Simulation summary

Calculations on trigonal SbAl2P3 in P3m1 with LDA yield an E_form of -0.2 eV/atom.

Calculations on monoclinic CrW2Ta2Ti in C2/m with SevenNet-l3i5 (machine-learned potential) yield a Voigt–Reuss–Hill shear modulus of 57.42 GPa and a polycrystalline Young's modulus (Hill) of 158.8 GPa.

Calculations on tetragonal GaAs in P4/mmm with PBEsol (remark: doubtful) yield a D(E) averaged from about 0.2 eV below to about 0.2 eV above E_F of 0.493 states/eV per atom and a Fermi velocity averaged over the Fermi surface of 9.491 10⁵ m/s.

With PBEsol, we obtain for orthorhombic W3ZrSi4 in Cmc2_1 a calculated bandgap energy of 0.0 eV.

With PBE+D3, we obtain for MgZn2O3 in P3m1 (P3m1 order with 17% unlike pairs) a calculated E_g (direct) of 1.186 eV. Experimentally, MgZn2O3 (alloy, P63mc) has a band gap of 3.99 eV (film, optical transmission).

Calculations on monoclinic NaKH2Te2 in Pm (+2.4% uniaxial deformation along [010]) with PBE+D3 yield a calculated bandgap energy of 2.1 eV.

With PBE, we obtain for orthorhombic HfSiO4 in Cmmm an E_form of -2.8 eV/atom. As measured, HfSiO4 (hafnon (zircon structure), I41/amd) has a formation enthalpy of -2050.6 kJ/mol, or -3.5422 eV/atom (298 K, drop solution calorimetry).

Calculations on α-AlLiO2 in R-3m (uniaxial strain ∥ [1-100]: +2.4%, transverse dimensions constant) with PBE yield a nearest-neighbor distance averaged over all atoms of 1.987 Å, a distance from aluminum to the closest atom in its first coordination shell of 1.936 Å and a maximum first-shell bond length around aluminum of 1.965 Å.

With PBEsol, we obtain for orthorhombic BiZn in Pbca ((001)-plane biaxial strain: +1.5%) a cell length a of 6.474 Å, a unit-cell parameter b of 8.065 Å, a lattice constant c of 8.179 Å, a density of 8.534 g cm⁻³, a nearest-neighbor distance averaged over all atoms of 2.695 Å and a distance from bismuth to the closest atom in its first coordination shell of 2.741 Å.

Calculations on tetragonal Co2NaSbO4 in P4/nmm with PBE+U yield a maximum site-projected spin moment of 2.640 μB.

Calculations on tetragonal Mn2OSe in P-4m2 with PBEsol yield a maximum site-projected spin moment of 3.709 μB.

With r2SCAN, we obtain for SrTi2ZrO6 in P4/mmm (at 4 GPa) a D(E) averaged from about 0.2 eV below to about 0.2 eV above E_F of 0.481 states/eV per atom.

Calculations on rhombohedral SnBi2PbO6 in R3 with MACE-MPA-0+D3(BJ) (machine-learned potential) yield a lowest Γ-point phonon frequency excluding acoustic modes (imaginary reported as negative) of 74.98 cm^-1.

Calculations on rhombohedral ZnSiN2 in R-3m (strained +1.8% in shear between [0001] and [11-20]) with PBE yield an electron effective mass of 0.40 m₀.

With SevenNet-l3i5 (machine-learned potential), we obtain for tetragonal CoFeB2 in I-4m2 a mean atomic volume of 8 Å³ per atom.

Calculations on trigonal Ga4SeS3 in P3m1 ((0001)-plane biaxial strain: -0.8%) with r2SCAN+D3(BJ) yield a strain energy E_s of 1.421 meV/atom and an avg. in-plane stress (+ = tension) of -1.178 GPa.

Calculations on GaZr in P-6m2 with PBE yield a density of 6.664 g cm⁻³, a nearest-neighbor distance averaged over all atoms of 2.986 Å, a cell length a of 3.118 Å, a lattice constant c of 4.764 Å and a ⟨d_NN⟩ (Ga site, 12-fold coordination) of 3.052 Å.

With PBE, we obtain for HfZrVRe3 in P63mc (+3% biaxial strain in the (0001) plane) a mean atomic volume of 18 Å³ per atom.

With PBE, we obtain for triclinic VTiP4O14 in P1 ((001)-plane biaxial strain: +1%) a cell length a of 4.939 Å, a unit-cell parameter b of 7.026 Å, a lattice constant c of 8.045 Å, a density of 2.750 g cm⁻³, a nearest-neighbor distance averaged over all atoms of 1.579 Å and a distance from oxygen to the closest atom in its first coordination shell of 1.520 Å.

With GFN1-xTB (tight binding), we obtain for Pb6SSe2Te3 in C2 (+0.8% biaxial strain in the (100) plane) a strain energy E_s of 1.307 meV/atom and an avg. in-plane stress (+ = tension) of 0.603 GPa.

Calculations on rhombohedral CdCs2S2O6 in R-3m with PBEsol (remark: without LO-TO splitting) yield a maximum zone-center phonon frequency (no LO-TO splitting) of 925 cm^-1.

Calculations on tetragonal Al5Cu2Ni3 in P4/mmm (+3% uniaxial deformation along [110]) with PBEsol (remark: doubtful: the k-mesh, or the interpolation on it, may be too coarse) yield a D(E) averaged from about 0.2 eV below to about 0.2 eV above E_F of 0.258 states/eV per atom.

With PBEsol, we obtain for an atomically thin sheet of NiClBr a cell length a of 3.513 Å, a nearest-neighbor distance averaged over all atoms of 2.413 Å and a thickness between the outermost atoms of 2.671 Å.

With PBEsol, we obtain for pyrochlore Hf2Lu2O7 (remark: doubtful) a harmonic mean of the directional hole effective masses of 0.755 m₀.

With PBEsol, we obtain for monoclinic Rb12IClBr10 in C2/m (remark: doubtful) a harmonic mean of the directional hole effective masses of 1.197 m₀.

Calculations on trigonal NiCo2Mo2Si4 in P3m1 ((0001)-plane biaxial strain: +3%, cell clamped out of plane) with PBEsol (remark: doubtful: the k-mesh, or the interpolation on it, may be too coarse) yield a D(E) averaged from about 0.2 eV below to about 0.2 eV above E_F of 0.621 states/eV per atom.

Calculations on LaLuAl2O6 in P4/mmm with LAK yield an electron effective mass of 0.52 m₀.

Calculations on monoclinic WMn3P2As2 in Pm ((001)-plane biaxial strain: +1.2%) with PBEsol yield a maximum first-shell bond length around arsenic of 2.780 Å and an ε_zz (z normal to the (001) plane) of -0.959 %.

Calculations on cubic CdSr in Pm-3m with RPBE (remark: without LO-TO splitting) yield a maximum zone-center phonon frequency (no LO-TO splitting) of 92 cm^-1.

Calculations on Ga3Al2As4Bi in R3m with PBE yield a mean atomic volume of 25 Å³ per atom.

With HSE06, we obtain for an atomically thin sheet of As2SeS2 (ε_biax = -2% in plane) a conduction band minimum below the vacuum level of 3.4 eV.

Calculations on TiGeSi in Fdd2 (+0.8% biaxial strain in the (001) plane) with PBEsol yield a mean atomic volume of 15 Å³ per atom.